DFT results

At the DFT (r2SCAN) level, KBrF (I4/mmm) shows a mean electronic relative permittivity of 2.684, a long-wavelength refractive index (mean over directions) of 1.638 and a birefringence (extraordinary less ordinary index) of 0.409.

At the MACE-MPA-0 (machine-learned potential) level, Hf$_{2}$V$_{3}$Co (R$\bar{3}$m) shows a lowest optical phonon at the zone centre (negative if imaginary) of 60.95 cm⁻¹.

At the DFT-PBEsol level, HfTaSi2 (P4/mmm) shows a formation energy of -0.33 eV/atom.

According to PET-OMat-S (machine-learned potential), Ta$_{2}$WCu (Fm$\bar{3}$m) has a formation energy of 0.11 eV/atom.

According to DFT-PBEsol, MgHfBi (P4/nmm) (remark: without LO-TO splitting) has a highest zone-center phonon frequency of 229 cm-1.

According to DFT (LDA), AlB2-type CrB$_{2}$ (under +0.75% shear between [1$\bar{1}$00] and [11$\bar{2}$0]) has a density of states within about 0.2 eV of the Fermi level of 0.835 states/eV per atom, a mean Fermi velocity of 2.943 10⁵ m/s, a largest spin moment on one atom of 0.000 μB, an energy relative to the unstrained cell of 0.260 meV/atom, a shear stress of 1.530 GPa and a spin polarisation near the Fermi level of 48.84 %. Measurements on unstrained CrB2 (hexagonal C32 (AlB2-type), P6/mmm) find an ordered moment of 0.5 μB (single crystal, for Cr, neutron scattering).

At the hybrid DFT (HSE06) level, Pb2Cd2S3Te (Pm) (+1.5% uniaxial strain along [010]) shows a calculated smallest direct gap of 2.158 eV, an energy relative to the unstrained cell of 1.148 meV/atom and a uniaxial stress, positive in tension of 0.530 GPa.

At the DFT (r2SCAN) level, RbLiZnF$_{6}$ (P312) (constrained to the RbLiHgF$_{6}$ lattice) (remark: doubtful: a missing or small moment may come from starting with too little spin, or none) shows a lowest optical phonon at the zone centre (negative if imaginary) of 55.13 cm⁻¹.

At the hybrid DFT (HSE06) level, SrSn$_{3}$Se$_{4}$ (Cmmm) shows a volume of 28.5 Å³/atom.

According to DFT-PBEsol, C$_{3}$Si$_{5}$Ge$_{8}$ (R3m) has a volume of 17.7 Å³/atom.

At the Tersoff (force field) level, SiGe (P$\bar{3}$m1) (under biaxial strain of -1.5% in the (0001) plane) shows an energy relative to the unstrained cell of 6.124 meV/atom and a mean in-plane stress, positive in tension of -3.135 GPa.

At the DFT (LDA) level, Cs$_{2}$PbF$_{6}$ (P$\bar{3}$m1) shows a volume of 17.9 Å³/atom.

At the hybrid DFT (HSE06) level, Mg2RuGa3 (R-3m) (remark: doubtful: it includes the strain energy of another functional's geometry) shows a formation energy of -0.36 eV/atom.

At the DFT (r2SCAN) level, Ba$_{2}$ZnF$_{6}$ (P$\bar{3}$m1) (-0.75% strain applied along the [0001] axis) shows a lattice constant a of 5.802 Å, a lattice constant c of 4.464 Å, a density of 5.793 g/cm³, a mean distance to the nearest neighbour of 2.186 Å, a shortest distance from Ba to its first shell of neighbours of 2.745 Å and a longest distance from Ba to its first shell of neighbours of 2.905 Å.

According to hybrid DFT (HSE06), AgScPbO$_{4}$ (I$\bar{4}$) has a density of 5.288 g/cm³, a mean distance to the nearest neighbour of 2.047 Å, a lattice constant a of 5.227 Å, a lattice constant c of 9.749 Å and a mean distance from the Pb site to its 4 nearest neighbours of 2.043 Å.

According to hybrid DFT (HSE06), Sc$_{2}$TiZn (P4/mmm) (remark: without LO-TO splitting) has a highest zone-center phonon frequency of 235 cm-1.

At the DFT (LDA) level, CuAg$_{3}$In$_{2}$ (P2/m) shows a volume of 16.8 Å³/atom.

At the N12 level, Mg3AsCl3 (Pm-3m) (remark: without LO-TO splitting) shows a highest zone-center phonon frequency of 278 cm-1.

At the DFT (r2SCAN) level, PdAuCuIn (P-1) shows a calculated band gap of 0.00 eV.

At the DFT-PBEsol level, Co2AlSi (Fm-3m) shows a formation energy of -0.63 eV/atom.

According to DFT (r2SCAN), V (Im$\bar{3}$m) (+1.5% strain applied along the [111] axis) (remark: doubtful: the average over energy may be far from the value at the Fermi level itself, and can even change the other way) has a density of states within about 0.2 eV of the Fermi level of 1.698 states/eV per atom.

At the WC level, SrLuZn$_{2}$Ga$_{2}$ (P$\bar{3}$m1) shows a density of states within about 0.2 eV of the Fermi level of 0.413 states/eV per atom.

At the DFT-PBEsol level, PdNiAuIn (Pmmm) shows an elastic Debye temperature of 299.2 K.

According to MACE-MPA-0 (machine-learned potential), Ga$_{3}$AlP$_{2}$Sb$_{2}$ (P3m1) has a formation energy of -0.24 eV/atom.